1. trichromium silicide [Fm-3m, cubic]: r²SCAN+rVV10 (remark: doubtful) density of states within about 0.2 eV of the Fermi energy 0.670 states/eV per atom, average electron speed at the Fermi level 2.488 10⁵ m/s, DOS spin polarization near E<sub>F</sub> -99.98 %, largest single-site spin moment (m<sub>max</sub>) 2.227 μ_B
2. ScZn<sub>2</sub>Al [P4/mmm, tetragonal], same cell size and shape as ScZn<sub>2</sub>Ga: DFT (PBEsol) density of states within about 0.2 eV of the Fermi energy 0.619 states/eV per atom, average electron speed at the Fermi level 5.324 10⁵ m/s, direction-averaged ω<sub>p</sub> 6.069 eV, Drude plasma frequency for light polarized in the basal plane 6.040 eV, ħω_p,c 6.128 eV, mean ρ<sub>0</sub> × λ over crystal directions 8.814 10⁻¹⁶ Ω m²
3. BaIr2P2 [I4/mmm]: DFT (r2SCAN) density of states within about 0.2 eV of the Fermi energy 0.484 states/eV per atom, direction-averaged ω<sub>p</sub> 4.311 eV, Drude plasma frequency for light polarized in the basal plane 4.390 eV, ħω_p,c 4.149 eV, mean ρ<sub>0</sub> × λ over crystal directions 15.11 10⁻¹⁶ Ω m², resistivity–mean free path product in the basal plane 14.78 10⁻¹⁶ Ω m²
4. rhombohedral lanthanum ferrite, under uniaxial strain of -3% in the [0001] direction, other dimensions fixed: r²SCAN-L density of states within about 0.2 eV of the Fermi energy 0.494 states/eV per atom, DOS spin polarization near E<sub>F</sub> -46.06 %, largest single-site spin moment (m<sub>max</sub>) 3.310 μ_B; vs experimental value: unstrained LaFeO3 (Pnma): ordered moment 4.6 μB (for Fe)
5. W<sub>3</sub>Ge<sub>5</sub>As [C2, monoclinic], same cell size and shape as Ta<sub>3</sub>Ge<sub>5</sub>As: DFT-LDA density of states within about 0.2 eV of the Fermi energy 0.398 states/eV per atom
6. Rh<sub>2</sub>NiAl<sub>3</sub> [P4/mmm, tetragonal]: HSE12s density of states within about 0.2 eV of the Fermi energy 0.254 states/eV per atom
7. SrCa<sub>2</sub>Zn [P4mm, tetragonal]: DFT-LDA density of states within about 0.2 eV of the Fermi energy 0.926 states/eV per atom, average electron speed at the Fermi level 3.053 10⁵ m/s
8. VNb [Fd-3m, cubic]: BEEF-vdW density of states within about 0.2 eV of the Fermi energy 1.683 states/eV per atom, average electron speed at the Fermi level 3.841 10⁵ m/s
9. Ir<sub>3</sub>Ga<sub>2</sub>Al [P4/mmm, tetragonal]: DFT (r2SCAN) density of states within about 0.2 eV of the Fermi energy 0.359 states/eV per atom
10. V<sub>4</sub>InGeN<sub>2</sub> [P-6m2, hexagonal]: optB86b-vdW density of states within about 0.2 eV of the Fermi energy 0.842 states/eV per atom
11. Ba2CoZnN [P4/mmm]: DFT (PBEsol) density of states within about 0.2 eV of the Fermi energy 0.522 states/eV per atom, G<sub>VRH</sub> 30.30 GPa, E<sub>VRH</sub> 77.89 GPa, elastic modulus C<sub>11</sub> 104.0 GPa, elastic modulus C<sub>12</sub> 22.22 GPa, elastic modulus C<sub>13</sub> 21.23 GPa
12. LaNi3Ag2 [Cmmm], on the lattice of LaNi3Cu2: r²SCAN+rVV10 density of states within about 0.2 eV of the Fermi energy 0.497 states/eV per atom
13. In<sub>2</sub>PdNi [P4/mmm, tetragonal]: DFT-LDA density of states within about 0.2 eV of the Fermi energy 0.387 states/eV per atom, average electron speed at the Fermi level 8.080 10⁵ m/s
14. AlGe [Cmc2<sub>1</sub>, orthorhombic]: hybrid DFT (HSE06) density of states within about 0.2 eV of the Fermi energy 0.110 states/eV per atom
15. CoNiCuGa<sub>2</sub> [P3m1, trigonal]: DFT-LDA density of states within about 0.2 eV of the Fermi energy 0.596 states/eV per atom
16. B1 zirconium nitride: DFT-LDA density of states within about 0.2 eV of the Fermi energy 0.319 states/eV per atom, average electron speed at the Fermi level 10.52 10⁵ m/s, direction-averaged ω<sub>p</sub> 8.969 eV, mean ρ<sub>0</sub> × λ over crystal directions 6.582 10⁻¹⁶ Ω m²; vs experimental value: ZrN (Fm-3m): plasma energy 8.08 eV (film, Drude-Lorentz fit to a published dielectric function)
17. YP<sub>2</sub> [P6/mmm, hexagonal]: DFT (r2SCAN) density of states within about 0.2 eV of the Fermi energy 0.338 states/eV per atom, average electron speed at the Fermi level 10.27 10⁵ m/s
18. MoSSe3V [P3m1, trigonal]: rev-vdW-DF2 density of states within about 0.2 eV of the Fermi energy 0.243 states/eV per atom, DOS spin polarization near E<sub>F</sub> -19.81 %, largest single-site spin moment (m<sub>max</sub>) 0.841 μ_B
19. TiW<sub>5</sub>Sb<sub>2</sub> [P-4m2, tetragonal]: optB86b-vdW density of states within about 0.2 eV of the Fermi energy 0.545 states/eV per atom
20. Li<sub>3</sub>Al [Fm-3m, cubic]: AM05 density of states within about 0.2 eV of the Fermi energy 0.411 states/eV per atom, average electron speed at the Fermi level 8.094 10⁵ m/s
21. D022 titanium trialuminide [I4/mmm, tetragonal]: hybrid DFT (HSE06) density of states within about 0.2 eV of the Fermi energy 0.329 states/eV per atom, average electron speed at the Fermi level 6.202 10⁵ m/s
22. MoGaAs [P4/nmm, tetragonal], same cell size and shape as TaGaAs: DFT-LDA density of states within about 0.2 eV of the Fermi energy 0.223 states/eV per atom
23. PbCu<sub>2</sub>O<sub>3</sub> [Cmmm, orthorhombic]: DFT (r2SCAN) density of states within about 0.2 eV of the Fermi energy 0.322 states/eV per atom
24. Cd<sub>2</sub>HgCu<sub>2</sub>S<sub>5</sub> [R3m, rhombohedral]: HISS density of states within about 0.2 eV of the Fermi energy 0.394 states/eV per atom